Calculated properties

Calculations on K$_{3}$Mn$_{5}$Al$_{2}$Ti$_{2}$O$_{18}$ [No. 1] with HSE06 hybrid DFT yield a calculated E$_{g}$ (direct) of 2.43 eV.
Calculations on LiGaAl2As2Se2 [P-4m2] with HSE06 hybrid DFT yield a calculated E$_{g}$ (direct) of 2.38 eV.
Calculations on Ge$_{3}$As$_{6}$S [No. 8] with r2SCAN+rVV10 yield a calculated E$_{g}$ (direct) of 1.42 eV.
With r2SCAN meta-GGA, we obtain for TiMo4Re2Se8 [P-1] a calculated E$_{g}$ (direct) of 0.65 eV and a calculated band gap with SOC of 0.57 eV.
With HSE06 hybrid DFT, we obtain for GeNbO3F [P21/c] a calculated E$_{g}$ (direct) of 3.69 eV, a calculated density of 4.50 g/cm3 and a ΔE vs. competing phases of 98 meV atom⁻¹.
With HSE06 hybrid DFT, we obtain for Li$_{4}$Mn$_{3}$Cr(PO$_{4}$)$_{4}$ [No. 6] a calculated E$_{g}$ (direct) of 3.75 eV, a calculated density of 3.44 g/cm3 and a ΔE vs. competing phases of 9 meV atom⁻¹.
Calculations on CsPO3 [P212121] with r2SCAN0 yield a calculated E$_{g}$ (direct) of 8.35 eV, a calculated density of 3.81 g/cm3 and a ΔE vs. competing phases of -89 meV atom⁻¹.
With HSE06 hybrid DFT, we obtain for Th$_{2}$N$_{2}$Te [No. 139] a calculated E$_{g}$ (direct) of 2.34 eV.
Calculations on MgMn4Te5 [I4/mmm] with HSE06 hybrid DFT yield a calculated E$_{g}$ (direct) of 1.10 eV and a calculated band gap with SOC of 0.68 eV.
Calculations on InVTe$_{3}$ [No. 166] with r2SCAN+rVV10 yield a calculated E$_{g}$ (direct) of 0.58 eV.
Calculations on Ni$_{3}$MoO$_{6}$ [No. 2] with r2SCAN+U yield a calculated E$_{g}$ (direct) of 0.18 eV.
Calculations on half-Heusler ZrNiGe [No. 216] with HSE06 hybrid DFT yield a calculated E$_{g}$ (direct) of 1.42 eV.
With HSE06 hybrid DFT, we obtain for Be7SiB2C2 [Fd-3m] a calculated E$_{g}$ (direct) of 0.94 eV.
With r2SCAN+rVV10, we obtain for LaGeO2(PO4) [P-1] (no spin) a calculated E$_{g}$ (direct) of 3.21 eV.
With r2SCAN+U, we obtain for BaFe$_{2}$TiO$_{6}$ [No. 12] a calculated E$_{g}$ (direct) of 2.55 eV.
With HSE06 hybrid DFT, we obtain for Na$_{5}$RuO$_{4}$ [No. 12] a calculated E$_{g}$ (direct) of 3.32 eV.
Calculations on R-manganese dioxide with r2SCAN meta-GGA yield a calculated E$_{g}$ (direct) of 1.42 eV. When MnO2 (P42/mnm) is measured, the band gap is 0.26 eV (powder).
With HSE06 hybrid DFT, we obtain for BaCuSeS [No. 64] a calculated E$_{g}$ (direct) of 1.64 eV and a calculated band gap with SOC of 1.64 eV.
Calculations on Cs$_{5}$Au$_{5}$HgBi$_{4}$ [No. 13] with HSE06 hybrid DFT yield a calculated E$_{g}$ (direct) of 1.72 eV and a calculated band gap with SOC of 1.45 eV.
With r2SCAN meta-GGA, we obtain for CuMgGe3N5 [Cc] a calculated E$_{g}$ (direct) of 1.01 eV.
Calculations on Ba$_{2}$Mn$_{2}$O$_{5}$ [No. 5] with HSE06 hybrid DFT yield a calculated E$_{g}$ (direct) of 2.80 eV, a calculated band gap with SOC of 2.78 eV, a calculated density of 5.95 g/cm3 and a ΔE vs. competing phases of 32 meV atom⁻¹.
With HSE06 hybrid DFT, we obtain for Bi$_{2}$Se$_{5}$ [No. 147] a calculated E$_{g}$ (direct) of 1.02 eV.
Calculations on CuPdO$_{2}$ [No. 98] with r2SCAN+U yield a calculated E$_{g}$ (direct) of 1.30 eV.
With HSE06 hybrid DFT, we obtain for Lu$_{2}$MoO$_{5}$ [No. 83] a calculated E$_{g}$ (direct) of 1.51 eV.